[DFT (PBEsol)] layered hexagonal AlN doped with 4.17 cat% B, held flat, film constrained in plane to the (0001) net of the wurtzite phase, equibiaxial strain +1%, alloy modeled by one Al46B2N48 SQS (remark: the same calculation in HSE06 missed its lab check): calculated electronic band gap (counting any defect levels) = 3.3 eV
[HSE06 hybrid DFT] Ga-site W with added H close to the a-SiO2/a-InGaZnO4 interface, at a depth of 2.7 Å in amorphous InGaZnO4 from interface 1 (remark: one site in one model; one charge is only metastable; the glass itself may hold the carrier; includes a wider rearrangement of the stack; this method missed its lab check): (+2/+1) charge transition level above the a-InGaZnO4 VBM = 2.77 eV
[ωB97X-D3(BJ)] gaseous SiH3Me, name: methylsilane: Hirshfeld charge of the silicon atom = 0.30 e, net Hirshfeld charge on each monatomic H ligand of the central Si = -0.08 e, Hirshfeld partial charge on the methyl (Me) ligand = -0.08 e
[HSE06 on r²SCAN geometries] InGaZnO4 (amorphous, low density, 5.53 g/cm³), H atom (neighbours In at 1.78 Å (which has 3 O); nearest O at 2.73 and 2.77 Å) at an O vacancy holding one H (charge 0; as H on metal; the missing O was bonded to 4 In; nearest metals In at 2.1 Å, In at 2.2 Å, In at 2.6 Å, In at 2.7 Å and Ga at 3.6 Å) (remark: a learned potential made the glass; this form is never the stable one in HSE06): s-channel spin population in the atom's projector augmented-wave sphere = 0.017 electrons
[r²SCAN+rVV10] 5-atom Ru cluster on bare β-Mo2N(001), lowest-lying isomer found, unreacted with the support (remark: this method missed its lab check; the slab's magnetism may be an artefact): per-atom energy with the bulk metal as zero = 1.25 eV, Eb = (E_slab + n E_atom − E_cluster/slab)/n = 5.42 eV
[r2SCAN meta-GGA] oxygen interstitial near the heterointerface of an amorphous Al2O3 film on amorphous InGaZnO4, depth of 1.5 Å in amorphous InGaZnO4 from interface 1, 1 O neighbor(s) in charge state +2, 1 Al and 1 Ga neighbor(s) in charge state -2, EF = E_VBM of a-InGaZnO4, referenced to molecular O2 (remark: one site in one model; includes a wider rearrangement of the stack; not converged with the cell's size; not checked against measurements): formation energy of the defect with charge q = +1 = 0.47 eV
[r2SCAN meta-GGA] nitrogen incorporated in place of oxygen in an amorphous oxide of In, Ga and Zn in the atomic ratio 10:1:1, in place of an O atom that had three In nearest neighbors at 2.09, 2.15 and 2.18 Å (remark: a learned potential made the glass; not checked against measurements, and a related check on crystals missed; a single hole may be bound too weakly; one site in one model): (0/1+) level's depth below the conduction band minimum = 0.57 eV, (1−/0) level's depth below the conduction band minimum = 0.05 eV, (0/1+) level relative to the valence band maximum = 0.46 eV, (1−/0) level relative to the valence band maximum = 0.98 eV
[HSE06 on r²SCAN+rVV10 geometries] a free-standing (100) film of 6 cation layers cut from monoclinic (P21/c) HfO2, with 2 × (O added as a peroxide) on each face per 27 Å² cell (remark: not checked against measurements): surface energy γ (mean of both faces, relative to the crystal and free O2 at 0 K) = 2.3 J/m^2, E − E_ref (ref.: bulk monoclinic P21/c with isolated O2 at 0 K) = 652.7 meV per cation, adsorption energy per O atom as peroxide, relative to the bare film and O2 (negative if favorable) = 0.412 eV, abs(E_vac(top face) − E_vac(bottom face)) = 0.01 eV, ΔIP vs. bare film (bulk VBM reference, mean of both surfaces) = 1.56 eV
[transition-state theory on optB88-vdW//r²SCAN+rVV10] OH-terminated amorphous SiO2 (4.1 OH nm⁻²), reaction O-H* + Ru(EtCp)(dmpd) → O-Ru(dmpd)* + EtCpH (Ru(EtCp)(dmpd) = (2,4-dimethylpentadienyl)(ethylcyclopentadienyl)ruthenium), supercell area 1.45 nm², p_gas = 10 Pa (remark: r2SCAN+rVV10 missed its lab check on sticking probabilities; an approximate top, which may be no true saddle; one patch of a glass that a learned potential made; the saddle may be that of another motion; the slab has a lower form; with estimated vibrations): log10[k(250 °C)/s⁻¹] for the adsorbed precursor state reacting = 2.0
[HSE06-D3(BJ)//r²SCAN+rVV10] fluorinated α-phase Al2O3(0001) with 10.2 F per square nanometre, reaction Al(TMEDA)* + 3 F* → Al vacancy + AlF3(TMEDA)(g) (TMEDA = tetramethylethylenediamine) at a top Al atom (originally bonded to 3 F and 3 O), for a reconstructed variant of the surface, lateral cell area 1.37 nm² (remark: not checked against measurements; the starting site has a lower form; the surface has many rebuilt forms, and lower ones may exist): energy to desorb the etch product = 4.82 eV
[r²SCAN+rVV10//rev-vdW-DF2] bond scission of adsorbed CH3C(CH3)OH that gives CH3C(CH3)O* and H* on molybdenum (110) (remark: the same calculation in rev-vdW-DF2 missed its lab check): activation barrier relative to the adsorbed reactant = 0.59 eV
[r2SCAN meta-GGA] NbPt3 [No. 59], lattice constants a < c < b: cell length a = 4.590 Å, b lattice parameter = 5.569 Å, unit-cell parameter c = 4.897 Å [expt.: a = 4.564, b = 5.534 Å (cell quoted from ICSD 645212, on the paper's own axes)]
[PBE0-D3(BJ)//ωB97X-D3(BJ)] the gas-phase dissociation PH2Ph → PHPh + H (remark: not checked against measurements): BDE at 0 K = 3.09 eV
[RPBE ΔSCF on r²SCAN+rVV10 geometries] bare RuAl (110) substrate, C atom (in C10H9Co2O4; bonded to C and 2 Co, and to 2 Ru of the surface) of reacted dicobalt hexacarbonyl tert-butylacetylene (split into C10H9Co2O4 (on Al and Ru), 2 × CO (on Ru) and H (on Ru)), coverage = 1.00/nm2 (remark: its lab check passed, but had no case like this; other products may be lower): C 1s core-electron binding energy (CEBE) from EF on a scale anchored to one measured line = 284.13 eV
[ωB97M-V/SMD//B3LYP-D4] cleavage of the Zr–O bond by aqueous F⁻ in the Zr(OH)2F-OZr(OH)3 cluster model of ZrO2, 3 additional explicit water molecules, 1 M etchant, pathway in which the metal first binds the incoming group (remark: this method missed its lab check; includes the metal's uptake of water; the metal may hold too few waters; forms with a further bridge, which can be much lower, were left out): reactant complex (RC) electronic energy relative to infinitely separated reactants = -124.4 kJ mol⁻¹, ΔE_elec of TS1 (Zr–F formation, H transfer) vs. separated reactants = -99.7 kJ mol⁻¹, reaction intermediate electronic energy (bond not yet cleaved, incoming non-water group coordinated to the metal, zero at infinitely separated reactants) = -195.3 kJ mol⁻¹, electronic energy change from the isolated reactants to transition state 2 (Zr-O bond dissociation) = -144.9 kJ mol⁻¹, ΔE_elec of the product complex vs. separated reactants = -148.6 kJ mol⁻¹
[a collision-limit estimate on r²SCAN-D4//PBE0-D3(BJ)] gas-phase reaction W(CO)5(OH2) → W(CO)4(OH2) + CO (remark: not checked against measurements): log10 of an upper bound on the high-pressure rate constant in s⁻¹ at 200 °C = -2.0, log10 of an upper bound on the high-pressure rate constant in s⁻¹ at 300 °C = 1.5, log10 of an upper bound on the high-pressure rate constant in s⁻¹ at 400 °C = 3.9
[r²SCAN + Landauer transport] the (21-34) twin boundary in WC-type WC (remark: this method missed its lab check on pure metals' clean boundaries): Sharvin-corrected specific resistance = 9.33 fΩ m², mean probability of electron backscattering at the interface = 71.1 %, Landauer conductance per unit cross-sectional area = 0.07623 ×10¹⁵ S/m²
[ωB97X-D3(BJ)] gaseous InCl2(SMe)⁺, doublet, cation of: dichloro(methanethiolato)indium: vibrational zero-point energy = 1.099 eV, highest ν_harm = 3199 cm^-1
[HSE06-D3//r²SCAN+rVV10] SiMe3(NHSiMe3) adsorbed on hydroxylated anatase TiO2(001), with 4.7 terminal OH per nm², undissociated, 0.78 molecules/nm² (remark: not checked against measurements; the real surface's reconstruction is left out): adsorption energy (negative if bound) = -1.15 eV
[DFT-LDA] Zn-doped anatase TiO2 with 1 Zn substituting for Ti and 1 oxygen vacancy per 8 formula units, clamped single-domain crystal at 0 K, lowest-energy atomic arrangement found, optimized at zero stress, space group Cm, referred to ideal anatase axes a ≤ b (remark: the same calculation in r2SCAN+rVV10 missed its lab check; the cell is polar, so this may be a frozen ferroelectric's response): b-axis large-signal dielectric constant κ for a ±1 MV/cm field swing = 56.2, b-axis induced polarization at E = 1 MV/cm (stiffer bias polarity) = 4.54 μC/cm², energy-storage density W at E = 1 MV/cm (E ∥ b, stiffer polarity) = 2.10 J/cm³, change in polarization on applying 1 MV/cm along the softer of the ±b directions = 5.24 μC/cm², charged energy density for a b-axis field of 1 MV/cm with the dielectrically softer polarity = 2.48 J/cm³
[LAK on r²SCAN geometries] SnO2 (P42/mnm) with F on 1.04% of the O sites (5.7×10²⁰ cm⁻³), periodic array of neutral dopants, at the undoped r2SCAN lattice, no spin-orbit coupling (remark: not checked against measurements): rigid-band Fermi level above the CBM of the pristine host at the same electron density = 0.861 eV, rigid-band density of states at the Fermi level of the undoped host at the same electron concentration = 1.2e+21 per eV per cm³
[LAK + Boltzmann transport with a constant relaxation time] Li9Al4 [C2/m], r2SCAN structure, axes b < c < a (remark: the same calculation in r2SCAN missed its lab check on Hall coefficients for a constant mean free path; a component's sign depends on the scattering that is assumed): directionally averaged low-field Hall coefficient R0 at T = 295 K = -0.323 ×10⁻¹⁰ m³/C
[r²SCAN+rVV10] Co(0001) (clean surface), MoO2Cl2 adsorbed on a full inhibitor layer of aniline (bound by aniline → C6H6N* + ½ H2; 2.0 per nm²), simulation cell cross-section 1.47 nm² (remark: not checked against measurements; the inhibitors move aside, over an unknown barrier): energy of molecular adsorption, with negative values meaning bound = -1.93 eV
[RPBE//r²SCAN+rVV10] Si0.5Ge0.5(100)-(2×1), with one H on each dimer atom, etch step (*Ge)2(*SiH)GeF + HF(g) → (*Ge)(*SiH)GeF2 + *GeH (HF breaking the Ge-Ge back bond), 1.22 nm² cell (remark: not checked against measurements; one random arrangement of the alloy): reactant adsorption energy before reaction (negative means binding) = -0.20 eV, reaction energy from the separated reactants to the product = 0.35 eV
[CCSD(T)//PBE0-D3(BJ)] gas-phase reaction GeCl3(NEt2) → GeCl3(NHEt) + C2H4 (remark: not checked against measurements): single-step barrier height in enthalpy at 298 K = 298.7 kJ mol⁻¹
[r²SCAN+rVV10] NH3 on the bare aluminum (111) surface, undissociated, 0.91 molecules/nm²: E_def,surf = 0.08 eV, distortion energy of the adsorbate, E_dist,ads = 0.01 eV, interaction energy (E_int) of the distorted fragments, adsorbate and surface = -0.87 eV, nonlocal dispersion component of E_ads = -0.12 eV, change in vibrational zero-point energy (ZPE) due to adsorption = 0.10 eV, highest harmonic wavenumber of the adsorbate = 3515 cm^-1
[r²SCAN+rVV10] a single Cu adatom on diamond(111), with one H on each top C atom (remark: a lower site between the capping atoms may have been missed): d(ad–H), shortest, most stable site = 2.08 Å, perpendicular height over the clean surface's highest atom, in the most favorable site = 1.53 Å, Bader charge at the preferred adsorption site = -0.02 e, abs(ms) of the adatom from Hirshfeld partitioning, lowest-energy adsorption site = 0.75 μB
[r2SCAN meta-GGA] fluorite calcium fluoride, vanadium-on-calcium substitution (remark: this charge state isn't settled): QTAIM charge of the V atom with the defect in the -2 charge state = 0.36 e
[LAK + Boltzmann transport with a constant mean free path] Hf5NiSn3 [No. 193], r2SCAN-optimized geometry (remark: not checked against measurements): [ρ(B) − ρ(0)]/ρ(0) (orbital, B ⊥ J, mean of three axes, Bλ = 100 T nm) = 4.5 %, [ρ(B) − ρ(0)]/ρ(0) (orbital, B ⊥ J, mean of three axes, Bλ = 1000 T nm) = 98 %, orbital contribution to the longitudinal magnetoresistance at Bλ = 100 T nm, averaged over x, y and z = 2.6 %, orbital contribution to the longitudinal magnetoresistance at Bλ = 1000 T nm, averaged over x, y and z = 38 %
[r²SCAN with semicore states] amorphous In-Ga-Zn oxide (In:Ga:Zn = 2:2:1), In atom (bonded to 5 O at 2.10 to 2.15 Å), defect-free, quenched sample 4 (remark: such values missed their lab check, which had only other elements; a learned potential made the glass): C_Q(¹¹⁵In) = 263 MHz
[ωB97X-D3(BJ)] gas-phase oxidative addition Rh(hfac)(CO) + SiH4 → RhH(SiH3)(hfac)(CO), hfac: hexafluoroacetylacetonate: Hirshfeld charge on Rh in the product = 0.28 e
[B2GP-PLYP-D3(BJ)//ωB97X-D3(BJ)] dissociative electron attachment to gas-phase SiH(OSiH3) yielding Si(OSiH3)⁻ + H (remark: not checked against measurements): thermodynamic threshold (T = 0 K) = 2.36 eV